Within PET-OMAD-S (machine-learned potential), trigonal CaMg₂Sb₂ in P3̄m1 (under 2 GPa pressure) is found to have a V/N of 26.5 Å^3/atom. When CaMg2Sb2 (P-3m1) at ambient pressure is measured, the volume is 28.51 Å³/atom (diffraction).
Within r2SCAN, A15 V₃Ir in Pm3̄n is found to have a lowest q = 0 optical phonon frequency ν_opt (minus sign if imaginary) of 139.0 cm-1, a dimensionless electron–phonon coupling λel-ph of 0.223 and an electron mean free path at 300 K of 8.656 nm.
Within LDA, rock-salt AgCl in Fm3̄m is found to have a Voigt–Reuss–Hill shear modulus of 8.79 GPa, a Hill Young's modulus EH of 25.30 GPa, an elastic stiffness coefficient c11 of 98.40 GPa, an elastic stiffness coefficient c12 of 55.34 GPa, an elastic stiffness coefficient c44 of 4.33 GPa and a highest zone-center phonon frequency of the computed cell of 208.9 cm-1. In experiments on AgCl (Fm-3m), the shear modulus is 7.1 GPa, the Young's modulus is 20 GPa, the C11 is 58.6 GPa (295 K), the C12 is 36.2 GPa (single crystal, 293 K, ultrasonic) and the C44 is 6.2 GPa (295 K).
cubic Ga₃BP₄ in P4̄3m was studied in PBEsol (remark: doubtful), where its static dielectric constant ε0 equals 12.7.
Ca4S3O in Pm-3m was studied in revPBE+D3(BJ), where its Debye temperature derived from elastic moduli equals 499.7 K.
Within PET-MAD-S 1.6 (machine-learned potential), orthorhombic ZrTa₃C₄ in Pmmm is found to have an enthalpy of formation of -0.81 eV/atom.
Within r2SCAN, cubic AlAs (under 1.5 GPa pressure) is found to have an average electron effective mass of 0.31 m₀. In experiments on AlAs (zincblende, F-43m) at ambient pressure, the electron mass is 0.35 m_e (300 K).
Within PET-OMAD-S (machine-learned potential), B3 AlP is found to have a V/N of 20.5 Å^3/atom.